Computed values

| formula | space group | experiment | functional | average volume per atom [Å3/atom] |
|---|---|---|---|---|
| LuTl3 | No. 221 | volume 25.18 Å³/atom (diffraction) | DFT (r2SCAN) | 25.9 |
| Li2BaSe2 | I4/mmm | - | DFT (r2SCAN) | 23.1 |
| MnOs | Pnma | - | DFT (r2SCAN) | 13.5 |
| YHF2 | No. 194 | - | rev-vdW-DF2 | 12.8 |
| LaEuON | P4/mmm | - | DFT (r2SCAN) | 17.3 |
| InZrF6 | No. 225 | - | DFT (r2SCAN) | 20.2 |
| Cu2FeI4 | No. 121 | - | r2SCAN+U | 31.9 |
| Ba6Fe3Ge5Te5 | R-3m | - | DFT (r2SCAN) | 32.6 |